How well do first-principles methods describe HoAuSn (F-43m)?

Volume. In the lab it is 24.22 Å³/atom (diffraction). Calculations give 24.72 Å³/atom with GGA-PBEsol, 24.58 Å³/atom with r²SCAN and 25.17 Å³/atom with MACE-MPA-0 (machine-learned potential).

Lattice constant a. Experiment gives 6.624 Å (MgAgAs type, X-ray powder diffraction). Calculations give 6.669 Å with GGA-PBEsol.